Crystal	Space group	Functional	Average volume per atom [Å3/atom]	experiment
In4Ga2Al2Sb3As5	Amm2	PBEsol	27.7	-
LuOs$_{2}$Si$_{2}$	I4/mmm	PBEsol	16.1	-
NbW$_{2}$Mo$_{3}$	C2/m	r2SCAN	16.1	-
zinc blende InSb	-	PET-MAD-S 1.6 (machine-learned potential)	35.0	volume 34.12 Å³/atom (diffraction)
Hg$_{2}$ZnS$_{2}$Se	P3m1	PET-OMat-S+D3(BJ) (machine-learned potential)	24.8	-
LaO	Fm-3m	MACE-MPA-0 (machine-learned potential)	16.6	-
Nb$_{2}$TiC$_{3}$	Immm	PET-OMat-S (machine-learned potential)	11.0	-
half-Heusler LiZnAs	F-43m	MACE-MPA-0 (machine-learned potential)	17.9	-
PbPTe$_{3}$	R-3	LDA	30.9	-
ordered In$_{0.25}$Ga$_{0.75}$N	Cm	PBEsol	12.3	-
Co	Fm-3m	revPBE	11.2	volume 11.13 Å³/atom (291 K, diffraction)
ordered Hf$_{0.5}$Ti$_{0.5}$O$_{2}$	I-4m2	PBEsol+U	12.8	-
HfNb2TiC4	C2/m	SevenNet-l3i5 (machine-learned potential)	11.4	-
chalcopyrite CuAlS$_{2}$	I-42d	MACE-MPA-0 (machine-learned potential)	18.8	volume 18.57 Å³/atom (diffraction)
BiSb	P2/c	PET-MAD-S 1.6 (machine-learned potential)	34.3	-
GaTa4Se8	F-43m	PBEsol	21.3	volume 21.37 Å³/atom (293 K, diffraction)
Sn$_{3}$PtSe$_{8}$	R-3m	PET-OMat-S (machine-learned potential)	27.2	-
Fe5Co2Pd3	P4/mmm	PET-OMat-S (machine-learned potential)	12.9	-
Zr2BC2	Fmmm	r2SCAN	12.1	-
LiCo$_{3}$Fe$_{3}$Si$_{4}$	R3m	PET-OMat-S (machine-learned potential)	11.6	-
MgCuAl$_{2}$	Cmcm	PBEsol	16.2	volume 16.55 Å³/atom (diffraction)
Y5Ru2	C2/c	PBEsol	24.9	-
ordered Mg$_{0.75}$Cd$_{0.25}$O	P-43m	MACE-MPA-0 (machine-learned potential)	13.3	-
ordered PbTe$_{0.25}$Se$_{0.75}$	R3m	LDA	28.7	-
NbV$_{5}$Ga$_{2}$	P-4m2	PBE	14.4	-
Al$_{2}$B$_{4}$PN$_{5}$	C222	r2SCAN	8.3	-
BaAl$_{2}$Si$_{2}$	Pnma	PBE	23.6	volume 23.17 Å³/atom (90 K, diffraction)
Fe$_{2}$CoNi	P4/mmm	LDA	10.6	-
ScGe	Cmcm	PBEsol	18.6	-
BaZrGe$_{2}$	Pmn2$_{1}$	LDA	22.9	-
NiPdSi	Amm2	PET-OMat-S (machine-learned potential)	13.0	-
AuCuSnBi	P3m1	r2SCAN	22.2	-